When CdZnAsCl in R3m (at 0.5 GPa) is calculated with PET-OMAD-S (machine-learned potential), the cell volume per atom is 25.1 Å³/atom.

When ZrRuNiSi2 in I-4m2 is calculated with revPBE, the cell volume per atom is 14.8 Å³/atom.

When Pt2MoNb in No. 6 (biaxial ε_∥ = -2%, (001) plane) is calculated with r2SCAN meta-GGA, the cell volume per atom is 15.7 Å³/atom.

When Ge2Sb2Se2Te3 in No. 8 is calculated with MACE-MPA-0 (machine-learned potential), the cell volume per atom is 30.6 Å³/atom.

We ran DFT (PBEsol) on SiGe in No. 51 (biaxial ε_∥ = +2%, (010) plane) and found that its cell volume per atom is 22.1 Å³/atom.

We ran DFT (PBEsol) on Au2FeMn in No. 47 and found that its cell volume per atom is 14.9 Å³/atom.

We ran DFT (PBE) on rutile (titania) and found that its cell volume per atom is 10.7 Å³/atom. In experiments on it, the volume is 10.39 Å³/atom (300 K, diffraction).

We ran MACE-MPA-0 (machine-learned potential) on Sn3GeO8 in C2/m and found that its cell volume per atom is 11.8 Å³/atom.

When chalcopyrite copper indium sulfide in No. 122 is calculated with MACE-MPA-0 (machine-learned potential), the cell volume per atom is 21.9 Å³/atom. In the lab, it shows a volume of 21.20 Å³/atom (diffraction).

When TaMnPtAl in F-43m is calculated with DFT-LDA, the cell volume per atom is 14.0 Å³/atom.

When NiCoPt2Si4 in No. 6 is calculated with MACE-MPA-0 (machine-learned potential), the cell volume per atom is 13.6 Å³/atom.

We ran r2SCAN meta-GGA on MoW7 in No. 12 (biaxial ε_∥ = -1.2%, (001) plane) and found that its cell volume per atom is 15.7 Å³/atom.

We ran DFT (PBE) on ZrNbN2 in P4/mmm (+1.5% uniaxial strain along [100]) and found that its cell volume per atom is 11.5 Å³/atom.

When Cd4SSe2Te in No. 8 (-1% axial strain in the [010] direction) is calculated with DFT (PBE), the cell volume per atom is 29.9 Å³/atom.

We ran DFT (PBEsol) on Lu2Pb2O7 in Fd-3m and found that its cell volume per atom is 13.1 Å³/atom.

We ran rev-vdW-DF2 on Sc2GeSb2Se7 in No. 164 (biaxial ε_∥ = +1.5%, (0001) plane) and found that its cell volume per atom is 25.8 Å³/atom.